Computed values

tetragonal Ca4Bi2O (I4/mmm), +1.5% biaxial strain in the (100) plane by DFT-HSE06 → mean atomic volume 27.2 Å3/atom
rhombohedral As2Ge3S3Te3 (R3m) by rVV10 → mean atomic volume 25.5 Å3/atom
monoclinic Co2PdCu2 (C2/m), spins parallel by AM05 → mean atomic volume 11.6 Å3/atom
tetragonal PbZnS2 (I-42d) by PET-OMAD-S (machine-learned potential) → mean atomic volume 22.9 Å3/atom
double perovskite Cs2NaScCl6 (Fm-3m) by DFT-r2SCAN → mean atomic volume 29.0 Å3/atom
tetragonal Fe6MnGe (P4/mmm) by DFT-PBEsol → mean atomic volume 11.1 Å3/atom
monoclinic C2H4O2SSe (Pc), at 3 GPa by rVV10 → mean atomic volume 10.3 Å3/atom; vs observed: C2H4O2SSe (Pc) at ambient pressure: volume = 11.87 Å³/atom (173 K, diffraction)
rhombohedral Ga4Al3P6As (R3m), +0.5% biaxial strain in the (10-10) plane by DFT-PBEsol → mean atomic volume 20.7 Å3/atom
monoclinic CuGaSTe (Cc) by DFT-PBEsol → mean atomic volume 22.1 Å3/atom
cubic BaSrAgBi (F-43m), +2% biaxial strain in the (111) plane by DFT (LDA) → mean atomic volume 32.8 Å3/atom
monoclinic ScLu5N6 (C2/m) by DFT-PBEsol → mean atomic volume 12.7 Å3/atom
tetragonal NaLaSn2O6 (P4/mmm) by SevenNet-l3i5+D3(BJ) (machine-learned potential) → mean atomic volume 13.4 Å3/atom
ZnIrF6 (R-3) by DFT-PBEsol → mean atomic volume 12.6 Å3/atom
orthorhombic Zn6Te5O (I222) by DFT-PBEsol → mean atomic volume 22.4 Å3/atom
orthorhombic ordered W0.5Mo0.5S2 (Pmmn) by HSE06+D3 → mean atomic volume 17.8 Å3/atom
orthorhombic TiV2W (Immm), -2% biaxial strain in the (100) plane by DFT-PBEsol → mean atomic volume 14.1 Å3/atom